Computed values

r²SCANh gives Lu16W7ReO47N [P1] a theoretical energy gap of 2.40 eV.

DFT (PBEsol) gives the (01-11) surface of BeHfN2 [P3m1] (remark: may be polar) a specific surface energy of 1.40 J/m².

r2SCAN meta-GGA predicts that W5Si3 [P4/nmm] has a shear elastic modulus of 170 GPa and a tensile modulus of 423 GPa.

r²SCANh gives Rb4La4Ta6ReSbO28 [Cm] an atomic volume of 15.2 Å³ per atom.

derived from the study of a defect (r²SCAN, against HSE06's band edges), and from the study of self-trapping (r²SCAN, with the carrier's self-interaction removed) predicts that alpha-Cs2MoO4 has a reaction energy for replacement of a hole by a proton of -1.58 eV.

r²SCAN+rVV10 gives CdZn3S4 [P-43m] a theoretical energy gap of 2.28 eV. When Cd0.25Zn0.75S (alloy, P63mc) is measured, the band gap is 3.2 eV (film, optical absorption).

r²SCAN+rVV10 gives MnMo17S36 [Amm2] a formation energy of -0.95 eV/atom.

r2SCAN meta-GGA predicts that MnGe [Pnma] has a magnetic moment of 1.00 Bohr magnetons per atom. As measured, MnGe (B20, P213) has a saturation moment per atom of 0.95 μB (in a saturating field, 5 K, approximate; field-induced technical saturation above about 13 T, helimagnet, magnetization curves).

r²SCAN+rVV10 predicts that Li2MgGeSe4 [Pmn21] has a density of 3.71 g/cm^3, an E_compound − E_competing phases of 1 meV atom⁻¹ and an atomization energy per atom of 3.53 eV/atom. When Li2MgGeSe4 (orthorhombic) is measured, the density is 3.686 g/cm³ (single crystal, 153 K, calculated from X-ray cell).

r2SCAN meta-GGA gives C15 TaCo2 a magnetic moment of 1.04 Bohr magnetons per atom.

a search for surface states (r²SCAN) predicts that CaSi4O9 [C2] has a theoretical extension of filled surface states into the gap from the valence band edge of 0.03 eV.

r2SCAN meta-GGA predicts that AgOsO3 [F-43m] has a density of 8.73 g/cm^3, an atomization energy per atom of 4.71 eV/atom and a D(E_F) of 0.223 per eV per atom.